{"compound": "ordered Hf0.75Ti0.25O2", "space_group": "Amm2", "method": "PBE", "volume [Å3/atom]": 11}
{"compound": "PbCd4S5", "space_group": "I4/mmm", "method": "PET-MAD-S 1.6 (machine-learned potential)", "lowest zone-center optical phonon frequency (negative if imaginary) [1/cm]": 38.62}
{"compound": "ordered Hf0.25Zr0.75O2", "space_group": "P-4m2", "system": "-0.8% [001] uniaxial strain", "method": "PBE", "lattice parameter a [Å]": 3.612, "c-axis lattice parameter [Å]": 10.43, "density ρ [g/cm3]": 7.079, "average nearest-neighbor distance ⟨dNN⟩ [Å]": 2.077, "min. Hf–1NN distance [Å]": 2.077, "distance from hafnium to the furthest atom in its first coordination sphere [Å]": 2.077}
{"compound": "B5AlN6", "space_group": "R3", "method": "GW (G0W0 from PBEsol)", "theoretical smallest direct gap [eV]": 7.219}
{"compound": "hessite (Ag2Te)", "measured": "a = 8.162, b = 4.467, c = 8.973 Å (monoclinic beta phase, P21/c setting, on the paper's own axes), density = 8.405 g/cm³ (III, hessite, monoclinic, 298 K, natural mineral)", "method": "r2SCAN", "lattice parameter a [Å]": 7.990, "unit-cell parameter b [Å]": 4.500, "c-axis lattice parameter [Å]": 9.054, "density ρ [g/cm3]": 8.246, "average nearest-neighbor distance ⟨dNN⟩ [Å]": 2.865, "lattice parameter β (conventional cell) [deg]": 121.8}
{"compound": "ordered Si0.5Ge0.5", "space_group": "Fm-3m", "method": "r2SCAN", "volume [Å3/atom]": 18}
{"compound": "ordered Ge0.75Si0.25", "space_group": "P-4m2", "method": "revPBE", "bulk modulus B0 [GPa]": 63}
{"compound": "W3NbCN3", "space_group": "Cm", "method": "PBEsol", "enthalpy of formation [eV atom⁻¹]": -0.2}